Calculated properties

Co3Ni (space group Pmm2); r2SCAN meta-GGA (remark: metallic, and in good metals electrons carry most of the heat); bulk over shear modulus: 2.36; longitudinal sound speed: 6.20 km/s; transverse sound speed: 3.23 km/s; mean sound speed: 3.61 km/s; Debye temperature: 489 K; minimum lattice thermal conductivity: 1.5 W/(m K)
C16H14CaN2O4 (space group C2/c); r²SCAN+rVV10; bulk over shear modulus: 2.90; longitudinal sound speed: 4.05 km/s; transverse sound speed: 1.97 km/s; mean sound speed: 2.21 km/s; Debye temperature: 310 K; minimum lattice thermal conductivity: 0.99 W/(m K)
Rb2LiCoH6 (space group P-3m1); r2SCAN meta-GGA; bulk over shear modulus: 1.57; longitudinal sound speed: 3.52 km/s; transverse sound speed: 2.07 km/s; mean sound speed: 2.29 km/s; Debye temperature: 284 K; minimum lattice thermal conductivity: 0.74 W/(m K)
In3Sr2Ba3 (space group Immm); r2SCAN meta-GGA (remark: metallic, and in good metals electrons carry most of the heat); bulk over shear modulus: 1.49; longitudinal sound speed: 2.82 km/s; transverse sound speed: 1.68 km/s; mean sound speed: 1.86 km/s; Debye temperature: 158 K; minimum lattice thermal conductivity: 0.28 W/(m K)
Hf3Ge (space group P4_2/n); r2SCAN meta-GGA (remark: metallic, and in good metals electrons carry most of the heat); bulk over shear modulus: 1.89; longitudinal sound speed: 4.22 km/s; transverse sound speed: 2.35 km/s; mean sound speed: 2.62 km/s; Debye temperature: 286 K; minimum lattice thermal conductivity: 0.67 W/(m K)
Mg6RhSn2 (space group P-62m); r2SCAN meta-GGA (remark: metallic, and in good metals electrons carry most of the heat); bulk over shear modulus: 2.23; longitudinal sound speed: 4.50 km/s; transverse sound speed: 2.39 km/s; mean sound speed: 2.67 km/s; Debye temperature: 288 K; minimum lattice thermal conductivity: 0.68 W/(m K)
MnMo3Nb4 (space group P4/mmm); r2SCAN meta-GGA (remark: metallic, and in good metals electrons carry most of the heat); bulk over shear modulus: 2.70; longitudinal sound speed: 5.54 km/s; transverse sound speed: 2.76 km/s; mean sound speed: 3.09 km/s; Debye temperature: 363 K; minimum lattice thermal conductivity: 0.95 W/(m K)
RhSr3 (space group Cmcm); r²SCAN+rVV10 (remark: metallic, and in good metals electrons carry most of the heat); bulk over shear modulus: 1.80; longitudinal sound speed: 2.97 km/s; transverse sound speed: 1.68 km/s; mean sound speed: 1.87 km/s; Debye temperature: 167 K; minimum lattice thermal conductivity: 0.32 W/(m K)
VZr15O32 (space group P1); r²SCAN+U; bulk over shear modulus: 2.33; longitudinal sound speed: 7.48 km/s; transverse sound speed: 3.91 km/s; mean sound speed: 4.37 km/s; Debye temperature: 573 K; minimum lattice thermal conductivity: 1.6 W/(m K)
cubic Laves phase Ni2Ce; r2SCAN meta-GGA (remark: metallic, and in good metals electrons carry most of the heat); bulk over shear modulus: 3.04; longitudinal sound speed: 4.51 km/s; transverse sound speed: 2.16 km/s; mean sound speed: 2.43 km/s; Debye temperature: 293 K; minimum lattice thermal conductivity: 0.81 W/(m K); vs measured: Debye temperature = 227 K
CoFeScB2 (space group I-4m2); r2SCAN meta-GGA (remark: metallic, and in good metals electrons carry most of the heat); bulk over shear modulus: 1.83; longitudinal sound speed: 7.89 km/s; transverse sound speed: 4.43 km/s; mean sound speed: 4.93 km/s; Debye temperature: 675 K; minimum lattice thermal conductivity: 2.0 W/(m K)
perovskite MnEuO3; r²SCAN+U; bulk over shear modulus: 2.25; longitudinal sound speed: 6.15 km/s; transverse sound speed: 3.25 km/s; mean sound speed: 3.63 km/s; Debye temperature: 480 K; minimum lattice thermal conductivity: 1.4 W/(m K)
PaCeN2Te (space group I4mm); r2SCAN meta-GGA; bulk over shear modulus: 2.38; longitudinal sound speed: 3.90 km/s; transverse sound speed: 2.02 km/s; mean sound speed: 2.27 km/s; Debye temperature: 246 K; minimum lattice thermal conductivity: 0.59 W/(m K)
Pd2CaGeSi (space group P4/nmm); r2SCAN meta-GGA (remark: metallic, and in good metals electrons carry most of the heat); bulk over shear modulus: 3.30; longitudinal sound speed: 4.84 km/s; transverse sound speed: 2.25 km/s; mean sound speed: 2.53 km/s; Debye temperature: 287 K; minimum lattice thermal conductivity: 0.75 W/(m K)
Al3IrTi2 (space group P6_3/mmc); r2SCAN meta-GGA (remark: metallic, and in good metals electrons carry most of the heat); bulk over shear modulus: 1.63; longitudinal sound speed: 6.47 km/s; transverse sound speed: 3.76 km/s; mean sound speed: 4.17 km/s; Debye temperature: 498 K; minimum lattice thermal conductivity: 1.3 W/(m K)
Y2TeO6 (space group P2_12_12_1); r2SCAN meta-GGA; bulk over shear modulus: 2.10; longitudinal sound speed: 6.43 km/s; transverse sound speed: 3.47 km/s; mean sound speed: 3.87 km/s; Debye temperature: 488 K; minimum lattice thermal conductivity: 1.3 W/(m K)
Sr2PtZn3 (space group Fmmm); r2SCAN meta-GGA (remark: metallic, and in good metals electrons carry most of the heat); bulk over shear modulus: 2.70; longitudinal sound speed: 3.33 km/s; transverse sound speed: 1.66 km/s; mean sound speed: 1.86 km/s; Debye temperature: 191 K; minimum lattice thermal conductivity: 0.44 W/(m K)
rhombohedral Sb2Te3; r²SCAN+rVV10; bulk over shear modulus: 1.53; longitudinal sound speed: 3.02 km/s; transverse sound speed: 1.79 km/s; mean sound speed: 1.98 km/s; Debye temperature: 184 K; minimum lattice thermal conductivity: 0.36 W/(m K); vs measured: longitudinal speed of sound = 2.95 km/s (polycrystal, 300 K, resonant ultrasound), transverse speed of sound = 1.75 km/s (polycrystal, 300 K, resonant ultrasound), mean speed of sound = 1.85 km/s (powder, 20 K, Debye average from the Debye level in nuclear inelastic scattering), Debye temperature = 157 K
RuMgGe4 (space group I4/mcm); r2SCAN meta-GGA (remark: metallic, and in good metals electrons carry most of the heat); bulk over shear modulus: 1.24; longitudinal sound speed: 5.33 km/s; transverse sound speed: 3.32 km/s; mean sound speed: 3.66 km/s; Debye temperature: 425 K; minimum lattice thermal conductivity: 1.0 W/(m K)
Ag2SnTe2 (space group Pm); r²SCAN+rVV10; bulk over shear modulus: 3.38; longitudinal sound speed: 2.50 km/s; transverse sound speed: 1.15 km/s; mean sound speed: 1.30 km/s; Debye temperature: 127 K; minimum lattice thermal conductivity: 0.29 W/(m K)
PtCoY2O6 (space group P2_1/c); r²SCAN+U; bulk over shear modulus: 2.94; longitudinal sound speed: 5.97 km/s; transverse sound speed: 2.88 km/s; mean sound speed: 3.24 km/s; Debye temperature: 427 K; minimum lattice thermal conductivity: 1.3 W/(m K)
Rh9WTi2 (space group P4/mmm); r2SCAN meta-GGA (remark: metallic, and in good metals electrons carry most of the heat); bulk over shear modulus: 1.70; longitudinal sound speed: 6.34 km/s; transverse sound speed: 3.64 km/s; mean sound speed: 4.05 km/s; Debye temperature: 500 K; minimum lattice thermal conductivity: 1.3 W/(m K)
ZrCu2Bi2O4Se2 (space group I4/mmm); r2SCAN meta-GGA; bulk over shear modulus: 2.19; longitudinal sound speed: 4.68 km/s; transverse sound speed: 2.49 km/s; mean sound speed: 2.78 km/s; Debye temperature: 333 K; minimum lattice thermal conductivity: 0.87 W/(m K)
RuY2LaSr (space group P4/mmm); r2SCAN meta-GGA (remark: metallic, and in good metals electrons carry most of the heat); bulk over shear modulus: 2.08; longitudinal sound speed: 3.80 km/s; transverse sound speed: 2.06 km/s; mean sound speed: 2.29 km/s; Debye temperature: 210 K; minimum lattice thermal conductivity: 0.41 W/(m K)
Ni16MgCa2 (space group R3m); r2SCAN meta-GGA (remark: metallic, and in good metals electrons carry most of the heat); bulk over shear modulus: 1.91; longitudinal sound speed: 5.85 km/s; transverse sound speed: 3.25 km/s; mean sound speed: 3.62 km/s; Debye temperature: 463 K; minimum lattice thermal conductivity: 1.3 W/(m K)
Rh4CaSi3 (space group P4/mmm); r2SCAN meta-GGA (remark: metallic, and in good metals electrons carry most of the heat); bulk over shear modulus: 2.12; longitudinal sound speed: 5.92 km/s; transverse sound speed: 3.18 km/s; mean sound speed: 3.56 km/s; Debye temperature: 422 K; minimum lattice thermal conductivity: 1.1 W/(m K)
AuNi4La2Si3 (space group P-4m2); r2SCAN meta-GGA (remark: metallic, and in good metals electrons carry most of the heat); bulk over shear modulus: 3.57; longitudinal sound speed: 4.75 km/s; transverse sound speed: 2.15 km/s; mean sound speed: 2.42 km/s; Debye temperature: 282 K; minimum lattice thermal conductivity: 0.77 W/(m K)
CdAuSb (space group F-43m); r2SCAN meta-GGA (remark: metallic, and in good metals electrons carry most of the heat); bulk over shear modulus: 4.93; longitudinal sound speed: 3.21 km/s; transverse sound speed: 1.28 km/s; mean sound speed: 1.45 km/s; Debye temperature: 150 K; minimum lattice thermal conductivity: 0.39 W/(m K)
SmCu3Fe4O12 (space group Im-3); r²SCAN+U; bulk over shear modulus: 2.03; longitudinal sound speed: 7.48 km/s; transverse sound speed: 4.08 km/s; mean sound speed: 4.55 km/s; Debye temperature: 628 K; minimum lattice thermal conductivity: 1.9 W/(m K)
CoSr2O2Cl2 (space group I4/mmm); r²SCAN+U; bulk over shear modulus: 1.66; longitudinal sound speed: 5.12 km/s; transverse sound speed: 2.96 km/s; mean sound speed: 3.29 km/s; Debye temperature: 374 K; minimum lattice thermal conductivity: 0.90 W/(m K)
Sr2SmCu2GaO7 (space group Ima2); r2SCAN meta-GGA; bulk over shear modulus: 2.00; longitudinal sound speed: 5.85 km/s; transverse sound speed: 3.20 km/s; mean sound speed: 3.57 km/s; Debye temperature: 451 K; minimum lattice thermal conductivity: 1.2 W/(m K)
GaMg2SrSi (space group I4mm); r2SCAN meta-GGA (remark: metallic, and in good metals electrons carry most of the heat); bulk over shear modulus: 1.21; longitudinal sound speed: 5.65 km/s; transverse sound speed: 3.54 km/s; mean sound speed: 3.90 km/s; Debye temperature: 407 K; minimum lattice thermal conductivity: 0.87 W/(m K)